First-principles data

Task: estimate the LDA result for NbAgCu$_4$ (F-43m).
Answer: volume 12.7 Å³ per atom

Task: estimate the vdW-DF-cx result for Hf$_2$NbIn (P4/mmm).
Answer: volume 20.3 Å³ per atom

Task: estimate the MS0 result for AlS (Pnnm).
Answer: volume 23.3 Å³ per atom

Task: estimate the PBEsol result for Hf$_2$Ti$_2$O (P4/mmm).
Answer: volume 15.6 Å³ per atom

Task: estimate the HSE06 result for K$_2$SbO$_3$F (I4mm).
Answer: volume 15.1 Å³ per atom

Q: What does PBEsol give for MoCu3 (Pmmm)?
A: The volume is 12.4 Å³ per atom.

Q: What does PET-MAD-S 1.6 (machine-learned potential) give for Ga$_2$BNSb$_2$ (Imm2)?
A: The volume is 18.2 Å³ per atom.

Q: What does PBEsol give for HgBr3 (C2)?
A: The volume is 35.9 Å³ per atom.

Task: estimate the PBEsol result for Ti$_2$MoSn (Ama2).
Answer: volume 16.8 Å³ per atom

Q: What does LDA give for MgZn$_5$SSe$_5$ (Pm)?
A: The volume is 22.2 Å³ per atom.

Q: What does r²SCAN-L give for Ge$_5$Si (P3m1) (+0.8% uniaxial strain along [0001])?
A: The volume is 22.7 Å³ per atom.

Task: estimate the r2SCAN result for Zn3CdSb4P4 (P1).
Answer: volume 24.0 Å³ per atom

Q: What does vdW-DF3-opt1 give for SrMg2PAs (P3m1)?
A: The volume is 23.7 Å³ per atom.

Q: What does B1WC give for Mg$_3$BN$_3$ (P4/mmm) (at 15 GPa)?
A: The volume is 9.5 Å³ per atom.
In the lab, Mg3BN3 (P63/mmc) at ambient pressure shows a volume of 12.46 Å³/atom (diffraction).

Task: estimate the PBEsol result for Sc3SiC (Pm-3m).
Answer: volume 16.8 Å³ per atom

Task: estimate the PET-OMAD-S (machine-learned potential) result for Mg$_2$ZnCd$_3$Se$_4$Te$_2$ (Cm).
Answer: volume 28.6 Å³ per atom